compound	symmetry	method	average volume per atom [Å³ per atom]	measured
orthorhombic Zr3NbRu4	Pmmm, orthorhombic	DFT (r2SCAN)	17	-
tetragonal Nb6MoZn	I4/mmm, tetragonal	DFT (r2SCAN)	17	-
cubic Sr2InSn	Fm-3m, cubic	DFT (r2SCAN)	33	-
hexagonal La3IrPd2Sn3	P-62m, hexagonal	DFT (r2SCAN)	24	-
rhombohedral Ca7SeBr12	R-3, rhombohedral	r2SCAN+rVV10	33	-
monoclinic Ag2PdF4	P2_1/c, monoclinic	DFT (r2SCAN)	14	-
tetragonal LaAg4Al8	I4/mmm, tetragonal	DFT (r2SCAN)	18	-
orthorhombic Zn7O2(AsO6)(AsO4)	Imma, orthorhombic	DFT (r2SCAN)	11	-
Cu2(CH4N2S)(CN)2	P21	DFT (r2SCAN)	12	volume = 11.89 Å³/atom (293 K, diffraction)
rhombohedral Nb4MoSe9S	R3m, rhombohedral	r2SCAN+rVV10	22	-
trigonal Sc3GaCN	P-3m1, trigonal	DFT (r2SCAN)	15	-
orthorhombic FeRu6Al5	Cmmm, orthorhombic	DFT (r2SCAN)	13	-
tetragonal Ra2GdMoO6	I4/mmm, tetragonal	r2SCAN+U	16	-
triclinic C14H13BrN2O2S	P-1, triclinic	r2SCAN+rVV10	10	-
Na5OI2Br	Immm	r2SCAN+rVV10	25	-
triclinic YFeSn2	P-1, triclinic	DFT (r2SCAN)	23	-
BaIn2P2	R-3m	r2SCAN+rVV10	28	BaIn2P2 (P21/m): volume = 26.92 Å³/atom (90 K, diffraction)
monoclinic Na2PaSnTe4	P2/m, monoclinic	r2SCAN+rVV10	32	-
Ca2MgAg4Al3	P-4m2	DFT (r2SCAN)	21	-
monoclinic Ni2IrTe6	C2/m, monoclinic	r2SCAN+rVV10	23	-
monoclinic CsCePdCl6	C2, monoclinic	r2SCAN+U	34	-
Sr3Ga3Si2	Cmcm	DFT (r2SCAN)	26	-
tetragonal La5CSe4	I4, tetragonal	r2SCAN+rVV10	27	-
triclinic C22H24Cl2N2O4	P-1, triclinic	r2SCAN+rVV10	10	-
monoclinic La2PdRhO6	C2/m, monoclinic	DFT (r2SCAN)	13	-
rhombohedral VCrAlC	R3m, rhombohedral	DFT (r2SCAN)	12	-
orthorhombic Sr6Pd2Pt	Pnnm, orthorhombic	DFT (r2SCAN)	39	-
orthorhombic CsCaZrF7	Cmcm, orthorhombic	DFT (r2SCAN)	17	-
orthorhombic TlAg2HgF8	F222, orthorhombic	DFT (r2SCAN)	14	-
orthorhombic Mn4GaC2	Cmcm, orthorhombic	DFT (r2SCAN)	11	-
orthorhombic Sc2RhPdGa4	Amm2, orthorhombic	DFT (r2SCAN)	17	-
tetragonal ZrMnGe	P4/nmm, tetragonal	DFT (r2SCAN)	17	-